First-principles data

- Ir in R-3m: PBEsol lowest Γ-point phonon frequency excluding acoustic modes (imaginary reported as negative) 102.9 cm^-1
- Pd2Ta in Cmcm: SevenNet-0 (machine-learned potential) volume 16.1 Å3/atom; vs expt.: Pd2Ta (Immm): volume = 15.36 Å³/atom (diffraction)
- SnZrTiS6 in Cm, (001) biaxial strain, ε = -1.6%: HSE06+D3(BJ) volume 20.1 Å3/atom
- BeCd2S2Te in I-4m2: LDA theoretical minimum direct band gap 0.860 eV
- PdSiS3 in C2/m: r2SCAN+rVV10 minimum first-shell coordination distance d_min of Si 2.135 Å, distance from Si to its farthest first-shell neighbor 2.156 Å
- L12 Fe3Pt in Pm-3m: r2SCAN volume 13.1 Å3/atom; vs expt.: volume = 12.97 Å³/atom (diffraction)
- Ga2AlCo2 in P-3m1: PBEsol compression modulus 154 GPa
- rhombohedral KNbO3 in R3m: TASK theoretical minimum direct band gap 4.304 eV
- germanium disulfide in P42/nmc, [100]–[001] shear strain: +3.6%: rev-vdW-DF2 energy relative to the unstrained structure 1.060 meV per atom, shearing stress 0.415 GPa
- CdZnCuMgSe4 in I-4: MACE-MPA-0 (machine-learned potential) formation enthalpy -0.64 eV/atom
- MgBa3O in Pm-3m: AM05 formation enthalpy -1.09 eV/atom
- Au6LiAg in Cmmm, -1.5% uniaxial strain along [010]: PBEsol (remark: without LO-TO splitting) highest phonon wavenumber at q = 0 (without LO–TO splitting) 299 cm^-1
- CoIrYO6 in P312: PBEsol (remark: not the ground state) lowest Γ-point phonon frequency excluding acoustic modes (imaginary reported as negative) 140.3 cm^-1
- InCaO2Br in C2/m: r2SCAN electron band mass 0.37 m0
- SnSi7C8 in F-43m: PBEsol electron band mass 0.38 m0
- ordered In0.5GaAl0.5NAs in Pm, pressure: 4 GPa: HISS volume 16.4 Å3/atom